{"formula": "GeIr₃", "sg": "I4/mcm, no. 140", "xc": "r2SCAN", "crystallographic density Dx [g/cm^3]": 18.89, "mean NN distance [angstrom]": 2.519, "lattice parameter a [angstrom]": 5.283, "unit-cell edge length c [angstrom]": 8.182, "average distance from Ge to its 8 nearest neighbors [angstrom]": 2.560}
{"formula": "Ag2TiS3", "sg": "Cmc21", "xc": "PBEsol", "hole conductivity effective mass (directional harmonic mean) [m₀]": 0.501}
{"formula": "Cd₄MgS₂Se₃", "sg": "Imm2, no. 44", "xc": "r2SCAN", "lowest optical phonon frequency at Γ (imaginary shown as negative) [cm-1]": 36.30, "average high-frequency dielectric constant": 5.617, "zero-frequency electronic refractive index (directional average)": 2.370}
{"formula": "Mg2Zn3SSe4", "sg": "R3m", "xc": "PET-OMat-S (machine-learned potential)", "E_form [eV atom⁻¹]": -0.9}
{"formula": "L12 Rh₃Ta", "case": "uniaxial strain ∥ [110]: -1.2%", "xc": "PET-OMAD-S (machine-learned potential)", "volume [Å3/atom]": 14, "lab value": "unstrained Rh3Ta (Pm-3m): volume = 14.38 Å³/atom (diffraction)"}
{"formula": "Nb₃Te₄", "sg": "P6₃/m, no. 176", "xc": "r2SCAN", "volume [Å3/atom]": 26, "lab value": "volume = 25.69 Å³/atom (diffraction)"}
{"formula": "Co₃GaSc₂", "sg": "R-3m, no. 166", "xc": "HSE06", "calculated bandgap energy [eV]": 0.0}
{"formula": "MgHg2Zn3Te6", "sg": "P3m1", "xc": "r2SCAN", "remark": "without LO-TO splitting", "highest Γ-point phonon frequency [cm-1]": 275}
{"formula": "BiMgO₃", "sg": "R-3, no. 148", "case": "-1% (10-10) biaxial strain", "xc": "LDA", "strain energy [meV/atom]": 2.087, "average in-plane normal stress (+ tensile, − compressive) [GPa]": -2.431}
{"formula": "MgSiP2O8", "sg": "C2/m", "xc": "PET-OMAD-S (machine-learned potential)", "bulk modulus B0 [GPa]": 97}
{"formula": "Hg₅SSe₄", "sg": "R3m, no. 160", "xc": "PET-OMat-S (machine-learned potential)", "VRH shear modulus G [GPa]": 15.07, "VRH Young's modulus [GPa]": 40.39, "elastic stiffness c11 [GPa]": 68.34, "elastic stiffness c12 [GPa]": 31.85, "elastic stiffness c13 [GPa]": 27.19, "elastic stiffness c33 [GPa]": 70.71}
{"formula": "LaScAuSi2", "sg": "I-4m2", "xc": "r2SCAN", "mean density of states in a window of roughly ±0.2 eV centred on EF [states/eV per atom]": 0.489, "direction-averaged Drude plasma frequency [eV]": 2.777, "unscreened plasma energy in the basal plane [eV]": 2.325, "intraband plasma frequency ωp (E ∥ c) [eV]": 3.510, "direction-averaged ρλ [10⁻¹⁶ Ω m²]": 23.57, "basal-plane ρλ [10⁻¹⁶ Ω m²]": 32.57}
{"formula": "molybdenum diselenide (MoSe₂)", "sg": "Pnnm, no. 58", "xc": "SCAN", "mean density of states in a window of roughly ±0.2 eV centred on EF [states/eV per atom]": 0.437}
{"formula": "antiperovskite tetracobalt nitride", "case": "+1.5% (111) biaxial strain", "xc": "AM05", "total magnetic moment per atom [μB/atom]": 1.2}
{"formula": "Pd₃PtSi₄Ti₂Zr₂", "sg": "Fmm2, no. 42", "xc": "PBEsol", "hole conductivity effective mass (directional harmonic mean) [m₀]": 0.721, "VRH shear modulus G [GPa]": 64.10, "VRH Young's modulus [GPa]": 169.5, "maximum zone-centre phonon frequency ω_max of the modelled cell [cm-1]": 340.8, "E_mix (ref. ZrTiPt₂Si₂ and ZrTiPd₂Si₂, both P-4m2) [meV/atom]": 0.483, "ν_VRH": 0.322}
{"formula": "B20 AlPt", "case": "under uniaxial strain of +3.6% in the [111] direction, other dimensions fixed", "xc": "MEAM (force field)", "strain energy [meV/atom]": 14.82, "uniaxial stress (tension positive) [GPa]": 8.368}
{"formula": "Ni₂RhSc₃", "sg": "P4/mmm, no. 123", "xc": "MACE-MPA-0 (machine-learned potential)", "elastic stiffness c44 [GPa]": 41.40, "ν_VRH": 0.321, "longitudinal wave velocity of the polycrystalline aggregate [km s⁻¹]": 5.422, "shear sound speed (polycrystalline) [km s⁻¹]": 2.784, "θD^el [K]": 366.3}
{"formula": "TiSiO4", "sg": "Cmmm", "xc": "vdW-DF3-opt1", "shear sound speed (polycrystalline) [km s⁻¹]": 5.904, "θD^el [K]": 933.4}
{"formula": "B₂BaRh₃", "sg": "P6/mmm, no. 191", "case": "-2% (0001) biaxial strain", "xc": "r2SCAN+SOC", "volume [Å3/atom]": 14}
{"formula": "Ga4Ge2TeSe", "sg": "I-4", "xc": "PET-MAD-S 1.6 (machine-learned potential)", "VRH shear modulus G [GPa]": 30.42, "VRH Young's modulus [GPa]": 77.48, "maximum zone-centre phonon frequency ω_max of the modelled cell [cm-1]": 297.2, "E_mix (ref. Ga₂GeTe and Ga₂GeSe, both I-42d) [meV/atom]": 8.553, "ν_VRH": 0.273, "longitudinal wave velocity of the polycrystalline aggregate [km s⁻¹]": 4.322}
{"formula": "tungsten(VI) oxide (WO₃)", "sg": "Pm-3m, no. 221", "case": "+3.6% biaxial strain in (111), no Poisson relaxation", "xc": "SevenNet-l3i5 (machine-learned potential)", "lowest optical phonon frequency at Γ (imaginary shown as negative) [cm-1]": -262.5}
{"formula": "Se₂SnTa", "sg": "P-6m2, no. 187", "xc": "HSE06", "remark": "without LO-TO splitting", "highest Γ-point phonon frequency [cm-1]": 290}
{"formula": "NaCO3", "sg": "R-3c", "xc": "PBEsol", "volume [Å3/atom]": 13}
{"formula": "Hf₂HgTi", "sg": "P4/mmm, no. 123", "xc": "PBEsol", "remark": "doubtful", "mean density of states in a window of roughly ±0.2 eV centred on EF [states/eV per atom]": 0.947}